[PBEsol] La3Bi2Te (space group Immm): density of states within about 0.2 eV of the Fermi level = 0.383 states/eV per atom, shear modulus (Hill average) = 29.23 GPa, Young's modulus (Hill average) = 74.67 GPa, Poisson's ratio (Hill average) = 0.277, longitudinal speed of sound in a polycrystal = 3.499 km/s, transverse speed of sound in a polycrystal = 1.943 km/s
[BEEF-vdW] AgSr2LiAs2 (space group P-6m2, #187): elastic constant C33 = 59.47 GPa, elastic constant C44 = 27.44 GPa, Poisson's ratio (Hill average) = 0.210, longitudinal speed of sound in a polycrystal = 4.108 km/s, transverse speed of sound in a polycrystal = 2.488 km/s, elastic Debye temperature = 279.0 K
[PBEsol] Hg3Pt2Sr (space group P6/mmm, #191), under +1.12% shear between [0001] and [11-20]: lowest optical phonon at the zone centre (negative if imaginary) = 20.26 cm⁻¹
[HSE06] MgSi (space group Pnma): density of states within about 0.4 eV of the Fermi level = 0.252 states/eV per atom
[EAM (force field)] NiPd2CoFe2 (space group P4mm, #99): volume = 12.6 Å³ per atom
[SCAN0] ZnMg4S3Se2 (space group R3m, #160), (0001) in-plane biaxial strain of +1%, no out-of-plane cell relaxation: calculated band gap = 4.20 eV
[HSE06] WTiSi2 (space group Imm2) (remark: without LO-TO splitting): top optical phonon = 454 cm⁻¹
[r2SCAN] CsCd2BO3BrCl (space group R3): volume = 28.0 Å³ per atom
[HSE06] Y3Si2N3O4 (space group I-4m2): volume = 10.4 Å³ per atom
[r2SCAN+SOC] InGaB3Sb5 (space group Cm) (remark: doubtful: it includes the strain energy of another functional's geometry): energy of formation = 0.27 eV per atom
[r2SCAN] Ni4CoMn (space group Pmm2, #25): density of states within about 0.4 eV of the Fermi level = 0.835 states/eV per atom, spin polarisation near the Fermi level = -63.77 %, highest zone-centre vibration of the computed cell = 357.1 cm⁻¹, largest spin moment on one atom = 3.656 μB
[HSE06] GaAl3Rh6Fe2 (space group I4mm, #107): energy of formation = -1.02 eV per atom
[HSE06] Cu4ZrIn (space group F-43m, #216): lowest optical phonon at the zone centre (negative if imaginary) = 97.69 cm⁻¹
[vdW-DF2] In3Ba2Si (space group Amm2, #38): density of states within about 0.4 eV of the Fermi level = 0.718 states/eV per atom
[PBEsol] AlWO4 (space group C2/m, #12): volume = 9.9 Å³ per atom [measured: volume = 9.78 Å³/atom (diffraction)]
[LDA] Zr2SSe2Te (space group P3m1, #156): volume = 24.5 Å³ per atom
[PBEsol] RbNaH2I4 (space group I222): bulk modulus = 9 GPa
[PBEsol] AlCu (space group P6/mmm, #191), keeping the NiAl lattice (remark: without LO-TO splitting): top optical phonon = 428 cm⁻¹
[TASK] CuLa2LiO2S2 (space group P-4m2, #115), (100) in-plane biaxial strain of +1.6%, no out-of-plane cell relaxation: calculated smallest direct gap = 2.903 eV
[r2SCAN] Rb4Na2PAs (space group P-6m2): lowest optical phonon at the zone centre (negative if imaginary) = 47.27 cm⁻¹
[vdW-DF-cx] Pt3Te5Se (space group R3, #146): volume = 23.7 Å³ per atom
[PBEsol] ZnCdSSe (space group Cm), +1% biaxial strain in the (001) plane (remark: without LO-TO splitting): top optical phonon = 297 cm⁻¹
[r2SCAN] Ca2Zn3Si (space group R-3m): density of states within about 0.2 eV of the Fermi level = 0.404 states/eV per atom
[Stillinger-Weber (force field)] zinc blende CdS (space group F-43m, #216), under uniaxial strain of -0.75% in the [111] direction: volume = 24.7 Å³ per atom [measured: unstrained CdS (F-43m): volume = 24.81 Å³/atom (diffraction)]